crystal & symmetry & case & functional & V/N [A^3/atom] & lab value \\
\hline
Sr3Zn3BiAs2H3 & R3 & at 5 GPa & r2SCAN+D3(BJ)-ATM & 18.0 & - \\
CaScRh2 & P4/mmm & - & PET-OMat-S (machine-learned potential) & 18.4 & - \\
Ga2AlSb3 & C222 & - & r²SCAN & 29.1 & - \\
As1 Lu1 O8 V1 Y1 & I-4m2 & - & GGA-PBEsol & 12.8 & - \\
orthorhombic tridymite (silicon dioxide) & C222$_{1}$ & at 1.5 GPa & MACE-MPA-0 (machine-learned potential) & 14.8 & SiO2 (C2221) at ambient pressure: volume = 15.08 Å³/atom (diffraction) \\
B1 Ni1 W1 & Cmcm & - & PET-OMat-S (machine-learned potential) & 10.6 & - \\
Pd1 Pt2 Se3 Te3 & R3 & - & GGA-PBEsol & 21.7 & - \\
Co2Al3 & P-3m1 & - & GGA-PBEsol & 13.3 & - \\
Cd1 Hg1 Se5 Zn3 & R3m & - & Stillinger-Weber (force field) & 24.7 & - \\
Sb1 Sn1 Ti2 Zr2 & I4mm & - & PET-OMAD-S (machine-learned potential) & 20.1 & - \\
Zr6Al2GaC3 & C2/m & - & GGA-PBEsol & 16.8 & - \\
Al2 Si1 Ti1 & Cmcm & - & SCAN & 15.2 & - \\
AuAsO4 & I-4 & - & LDA & 13.0 & - \\
Al1 As1 Se1 Si1 & P3m1 & - & PET-OMat-S+D3(BJ) (machine-learned potential) & 23.2 & - \\
As1 La2 Pd2 Si1 & P-6m2 & at 2 GPa & PET-OMat-S (machine-learned potential) & 22.1 & - \\
ordered In$_{0.5}$Ga$_{0.5}$P & Pmc2$_{1}$ & - & LDA & 22.2 & - \\
AgCuBi2Se4 & I-4 & at 4 GPa & PBE0-1/3 & 27.8 & - \\
As2 B4 P1 Sb1 & R3m & +1% biaxial strain in the (11-20) plane & HSE & 14.4 & - \\
Cu4 K1 P3 & R-3m & - & MACE-MPA-0 (machine-learned potential) & 17.9 & - \\
GaAlNAs & R3m & - & PET-OMat-S (machine-learned potential) & 16.8 & - \\
Au1 La1 Pd2 & P4/mmm & - & vdW-DF3-opt1 & 19.1 & - \\
Ag1 Cu1 Ge2 N2 O2 & Pm & - & mBEEF & 14.2 & - \\
Cu1 Nb2 O1 S5 & P1 & +3% uniaxial strain along [010] & GGA-PBEsol & 20.8 & - \\
tripotassium vanadate & Imm2 & - & GGA-PBEsol & 19.2 & K3VO4 (I-42m): volume = 17.82 Å³/atom (diffraction) \\